| crystal | space group | system | method | remark | atomic volume [Å3/atom] | lab value |
|---|---|---|---|---|---|---|
| Mo4GaSe4S4 | Cm, monoclinic | - | PET-OMat-S (machine-learned potential) | - | 19.3 | - |
| cubic GeTe | Fm-3m, cubic | - | r²SCAN | - | 26.6 | volume = 27.16 Å³/atom (diffraction) |
| Sn3ZnO4 | Fmm2 | - | SevenNet-0+D3(BJ) (machine-learned potential) | doubtful: it relaxed to a cell whose proportions differ from the given one's by over 8% | 16.3 | - |
| Pb3Ge7C2 | Cm, monoclinic | - | GGA-PBEsol | - | 22.8 | - |
| rock salt VC | Fm-3m, cubic | - | GGA-PBE | - | 9.0 | volume = 9.14 Å³/atom (diffraction) |
| TbNiGa4 | Cmcm, orthorhombic | - | GGA-PBE | - | 17.3 | - |
| KPb2AsF2 | P-6m2, hexagonal | at 2 GPa | PW91 | - | 23.0 | - |
| ferroelectric orthorhombic HfO2 | - | - | GGA-PBEsol | - | 10.9 | HfO2 (P21/c): volume = 11.53 Å³/atom (diffraction) |
| NaSbTe2 | P3m1 | - | GGA-PBEsol | - | 38.2 | - |
| cotunnite (PbCl2) | Pnma | +2.25% biaxial strain in the (010) plane | r²SCAN | - | 27.3 | unstrained PbCl2 (Pnma): volume = 25.91 Å³/atom (diffraction) |
| RuCo2PtAl4 | Cmmm, orthorhombic | -1% biaxial strain in the (001) plane | SevenNet-0 (machine-learned potential) | - | 12.8 | - |
| Cs2SiF6 | Fm-3m, cubic | - | LDA | - | 17.2 | volume = 19.52 Å³/atom (diffraction) |
| SnSi5C4Ge2 | P3m1, trigonal | +1.2% uniaxial strain along [1-100] | GFN1-xTB (tight binding) | - | 15.1 | - |
| Eu2SeTe | R-3m, rhombohedral | -1.6% biaxial strain in the (0001) plane | SevenNet-l3i5 (machine-learned potential) | - | 31.8 | - |
| rock salt GeSe | Fm-3m, cubic | at 2 GPa | r²SCAN | - | 21.5 | GeSe (Pnma) at ambient pressure: volume = 22.91 Å³/atom (diffraction) |
| MoSiC2 | P6_3mc, hexagonal | +2% uniaxial strain along [0001] | GGA-PBEsol | - | 11.6 | - |
| Al2PAs | P-4m2, tetragonal | - | GGA-PBEsol | - | 21.7 | - |
| SrCaRu2O6 | P4/mmm | at 12 GPa | GGA-PBEsol | - | 11.1 | - |
| Sc3InN4 | Pm-3m, cubic | - | LDA | - | 11.3 | - |
| Al5P2As2Sb | I-4m2 | - | GFN1-xTB (tight binding) | - | 22.1 | - |
| Cs2PtC2 | P-3m1, trigonal | +4.5% uniaxial strain along [0001] | GGA-PBE | - | 31.0 | unstrained Cs2PtC2 (P-3m1): volume = 28.71 Å³/atom (diffraction) |
| Al6AsP2Sb3 | Cm | +1.6% uniaxial strain along [001] | GGA-PBE | - | 25.9 | - |
| LaLuAl2O6 | R32, rhombohedral | - | r²SCAN | - | 10.4 | - |
| Ca3SrS | Pm-3m, cubic | - | PET-OMAD-S (machine-learned potential) | - | 35.9 | - |